First-principles data

1. GeC (germanium carbide), ultrathin sheet, -0.8% uniaxial strain along a shortest lattice vector: HSEsol valence band maximum below the vacuum level 5.4 eV
2. As1 Au1 I1 Sb1 (R3m): PBE+D3(BJ) density of states within about 0.2 eV of the Fermi energy 0.618 states/eV per atom, Fermi velocity averaged over the Fermi surface 5.768 10⁵ m/s
3. Ba3 O9 Ti2 Zr1 (P4/mmm), +1.5% shear strain between [100] and [001]: PBEsol (remark: doubtful) m_h* (harmonic average over directions) 1.260 m_e
4. ordered Si0.5Ge0.5 (R-3m): PET-OMAD-S (machine-learned potential) heat of formation 0.0 eV atom⁻¹
5. C1 N3 Zr6 (R3), +2.25% uniaxial strain along [0001], other dimensions held: PET-OMAD-S (machine-learned potential) ΔE vs. the undeformed cell 7.616 meV/atom, σ (uniaxial, tension positive) 7.081 GPa
6. ordered W0.5Mo0.5S1.75Se0.25 (Cm): PBE+D3(BJ) heat of formation -0.9 eV atom⁻¹
7. Hf1 Nb1 S4, ultrathin sheet, +2% biaxial strain in its plane: LDA workfunction 5.7 eV
8. ordered ZrSn0.5Si0.5O4 (Pmmm), on the lattice of Ge2SnSiO8: r2SCAN+rVV10 calculated bandgap 2.5 eV
9. Bi1 Sb3 Se6, ultrathin sheet: HSE06@PBE CBM depth below vacuum 4.6 eV
10. ordered Mg0.5Zn0.5O (P-4m2): HSE06@PBE calculated lowest direct bandgap 3.598 eV; vs experiment: Mg0.5Zn0.5O (alloy, P63mc): band gap = 4.5 eV (film)
11. Mo3 Ni1 (Pm-3m): PBE heat of formation 0.1 eV atom⁻¹
12. ordered Sn0.25Ge1.75Pb (Cm): HSE06 calculated bandgap 0.0 eV
13. Al2 As4 B1 Ga1 (Cm), +0.8% uniaxial strain along [100]: r2SCAN atomic volume 21 Å³ per atom
14. Bi1 C2 Ta1 (R3m): LDA (remark: doubtful) m_h* (harmonic average over directions) 0.695 m_e
15. Cu3 Ni2 (C2/m), +1% biaxial strain in the (001) plane: PBE atomic volume 12 Å³ per atom
16. CuI (P-3m1): GW (G₀W₀@PBE) calculated bandgap 2.6 eV; vs experiment: CuI (sphalerite, F-43m): band gap = 3.06 eV (298 K)